[PBE+D3(BJ)] hexagonal NbPBr in P-6m2 (remark: doubtful): electronic density of states near the Fermi level (within about 0.2 eV) = 0.398 states/eV per atom
[GGA-PBEsol] orthorhombic HfTi₂MoSi₄ in Pmm2: enthalpy of formation = -0.48 eV per atom
[GGA-PBE] β-TaNO in P21/c, +3% uniaxial strain along [100]: unit cell dimension a = 5.159 Å, b = 5.030 Å, length of lattice vector c = 5.207 Å, volumetric mass density = 10.56 g/cm³, nearest-neighbor distance averaged over all atoms = 2.045 Å, shortest O–X distance (X in the first shell) = 2.035 Å [lab value: TaNO (baddeleyite (monoclinic), P21/c): a = 4.967, b = 5.035, c = 5.183 Å (300 K, powder XRD, on the paper's own axes)]
[GGA-PBE] AgPt2AsO4 in Immm: mean atomic volume = 13.3 Å3/atom
[PET-OMat-S (machine-learned potential)] tetragonal Hf₄NbN₅ in I4/mmm: bulk modulus B = 261 GPa
[r²SCAN+rVV10] face-centered cubic iridium: calculated band gap = 0.00 eV [lab value: band gap 0 eV (fcc, a metal, no gap)]
[PET-MAD-S 1.6+D3(BJ) (machine-learned potential)] orthorhombic ordered AlSeCl₀.₅Br₀.₅ in Pmm2 (remark: without LO-TO splitting): highest Γ-point phonon frequency = 398 cm⁻¹
[r²SCAN] PdSe in P63/mmc, +2% uniaxial strain along [0001], other dimensions held: calculated band gap = 0.00 eV [lab value: unstrained PdSe (P42/m): band gap 0.2 eV (thermal gap)]
[GGA-PBEsol] trigonal Pb₂GeSe₃ in P-3m1: unit cell dimension a = 4.172 Å, length of lattice vector c = 10.34 Å, volumetric mass density = 7.711 g/cm³, nearest-neighbor distance averaged over all atoms = 2.929 Å, shortest Pb–X distance (X in the first shell) = 3.027 Å, distance from Pb to its farthest first-shell neighbor = 3.037 Å
[GGA-PBEsol] 4H-carborundum in P6₃mc, -1.6% uniaxial strain along [0001]: εs = 10.6 [lab value: unstrained SiC (4H, P63mc): static permittivity 10.1 (298 K)]
[GGA-PBEsol] TaRuCo2 in P4/mmm: Debye temperature from elastic wave velocities = 465.3 K
[SevenNet-0+D3(BJ) (machine-learned potential)] monoclinic In₆AlPAs₆ in Cm, +1% biaxial strain in the (010) plane: mean atomic volume = 27.3 Å3/atom
[GGA-PBEsol] cubic Sn₃N₄ (tritin tetranitride) in I-43d: arithmetic mean of the Voigt and Reuss shear moduli = 39.49 GPa, Young's modulus E in the Hill approximation = 101.0 GPa, elastic stiffness coefficient c11 = 97.01 GPa, elastic stiffness coefficient c12 = 65.71 GPa, elastic stiffness coefficient c44 = 72.03 GPa [lab value: Sn3N4 (γ, spinel, Fd-3m): shear modulus 64 GPa (nanoindentation)]
[r²SCAN] trigonal SnPbS₄ in P3m1: average electron effective mass = 0.41 mₑ
[LDA] orthorhombic AlPS₄ (aluminium thiophosphate) in I222: calculated min. direct gap = 2.373 eV
[GW (G0W0 from PBE)] trigonal Al₃PAsSb in P3m1, -1.5% biaxial strain in the (0001) plane: calculated min. direct gap = 1.332 eV